{"formula": "BaSrHf₂O₆", "sg": "Pmm2, No. 25", "case": "+3% biaxial strain in the (100) plane", "xc": "SevenNet-l3i5+D3(BJ) (machine-learned potential)", "energy relative to the unstrained cell [meV/atom]": 26.95, "mean in-plane stress, positive in tension [GPa]": 8.955}
{"formula": "Al₂TeSe", "case": "isolated sheet", "xc": "DFT-LDA", "remark": "doubtful", "electron affinity [eV]": 3.9}
{"formula": "NbMoS2Se2", "sg": "P3m1", "xc": "GFN1-xTB (tight binding)", "volume [Å³ per atom]": 18}
{"formula": "AlB₃N₃As", "sg": "Pmm2, No. 25", "xc": "PBE+D3(BJ)", "energy of formation [eV per atom]": -0.2}
{"formula": "Al₂PAs", "sg": "P-4m2, No. 115", "case": "+5.4% shear strain between [100] and [001]", "xc": "PET-MAD-S 1.6 (machine-learned potential)", "energy relative to the unstrained cell [meV/atom]": 11.55, "shear stress [GPa]": 3.138}
{"formula": "CdZnSe₂", "sg": "Cm, No. 8", "case": "-0.8% biaxial strain in the (001) plane", "xc": "HSE06@PBE", "calculated smallest direct gap [eV]": 1.791, "lab value": "unstrained CdZnSe2 (alloy, F-43m): band gap 2.1 eV (experimental value quoted from Adachi's 2009 compilation)"}
{"formula": "Cu2GaVSe4", "sg": "I-4", "xc": "DFT (PBE)", "largest spin moment on one atom [μB]": 1.785}
{"formula": "Re₂FeCu", "sg": "Pmm2, No. 25", "case": "-3.6% uniaxial strain along [001]", "xc": "DFT (PBEsol)", "density of states within about 0.2 eV of the Fermi level [states/eV per atom]": 0.810, "mean Fermi velocity [10⁵ m/s]": 3.516, "spin polarisation near the Fermi level [%]": -2.88, "largest spin moment on one atom [μB]": 1.519}
{"formula": "rock salt manganous sulfide", "xc": "MACE-MPA-0 (machine-learned potential)", "remark": "not the ground state", "bulk modulus [GPa]": 54, "lab value": "bulk modulus 81 GPa (alabandite, XRD under pressure)"}
{"formula": "cubic BaNbO₃", "case": "-3% biaxial strain in the (001) plane", "xc": "AM05", "calculated band gap [eV]": 0.0}
{"formula": "YCu₂Er", "sg": "Fm-3m, No. 225", "case": "on the lattice of YCu2In", "xc": "DFT (PBEsol)", "mean distance to the nearest neighbour [Å]": 2.831, "mean distance from the Er site to its 8 nearest neighbours [Å]": 2.831}
{"formula": "SnOS", "sg": "P2₁3, No. 198", "case": "+1% uniaxial strain along [110]", "xc": "PET-OMat-S (machine-learned potential)", "volume [Å³ per atom]": 16}
{"formula": "Fe₅CoPtCu", "sg": "P4/mmm, No. 123", "xc": "DFT (PBEsol)", "volume [Å³ per atom]": 12}
{"formula": "WTiSe2Te2", "sg": "P-6m2", "case": "+1.5% biaxial strain in the (0001) plane", "xc": "rev-vdW-DF2", "volume [Å³ per atom]": 24}
{"formula": "Zn₂InAl₃O₈", "sg": "Cm, No. 8", "case": "+1% uniaxial strain along [100]", "xc": "DFT (PBE)", "lattice constant a [Å]": 17.44, "lattice constant b [Å]": 3.173, "lattice constant c [Å]": 5.531, "density [g/cm³]": 4.967, "mean distance to the nearest neighbour [Å]": 1.933, "shortest distance from O to its first shell of neighbours [Å]": 1.823}
{"formula": "cubic barium difluoride", "case": "+0.8% uniaxial strain along [111]", "xc": "DFT (PBE)", "lowest optical phonon at the zone centre (negative if imaginary) [cm⁻¹]": 159.7, "mean electronic relative permittivity": 2.329, "lab value": "unstrained BaF2 (Fm-3m): electronic permittivity 2.12 (295 K, infrared reflectivity)"}
{"formula": "wurtzite AlN", "sg": "P63mc", "case": "+2% biaxial strain in the (0001) plane, other dimensions held", "xc": "DFT (PBE)", "remark": "without LO-TO splitting", "top optical phonon [cm⁻¹]": 682, "lab value": "AlN (F-43m): highest zone-centre phonon 646 cm⁻¹ (film, infrared spectroscopic ellipsometry)"}
{"formula": "BaCaHf₂O₆", "sg": "P4/mmm, No. 123", "xc": "r2SCAN meta-GGA", "energy of formation [eV per atom]": -3.7}
{"formula": "Pb₃ZrNb₂O₉", "sg": "P4/mmm, No. 123", "case": "+2% biaxial strain in the (001) plane, other dimensions held", "xc": "DFT (PBEsol)", "density of states within about 0.4 eV of the Fermi level [states/eV per atom]": 0.317, "energy relative to the unstrained cell [meV/atom]": 13.43, "mean in-plane stress, positive in tension [GPa]": 7.976}
{"formula": "HfTaSe₄", "sg": "C2/m, No. 12", "xc": "PBE+D3(BJ)", "shortest distance from Hf to its first shell of neighbours [Å]": 2.646, "longest distance from Hf to its first shell of neighbours [Å]": 2.655}
{"formula": "Sr₂ScBiO₆", "sg": "P4/mmm, No. 123", "xc": "vdW-DF2", "energy of formation [eV per atom]": -2.6}
{"formula": "MnPdCoNi₅", "sg": "Pmm2, No. 25", "xc": "r2SCAN meta-GGA", "net moment [μB per atom]": 1.1}
{"formula": "WVO4", "sg": "Cmmm", "case": "no spin", "xc": "DFT (PBEsol)", "remark": "doubtful: it includes the strain energy of another functional's geometry", "energy relative to the ferromagnetic start [meV per V atom]": -11.24}
{"formula": "TiTaNbCo₉", "sg": "Amm2, No. 38", "case": "-1% uniaxial strain along [100]", "xc": "DFT (PBE)", "lattice constant a [Å]": 3.584, "lattice constant b [Å]": 5.122, "lattice constant c [Å]": 15.37, "mean distance to the nearest neighbour [Å]": 2.538, "shortest distance from Co to its first shell of neighbours [Å]": 2.524, "longest distance from Co to its first shell of neighbours [Å]": 2.593}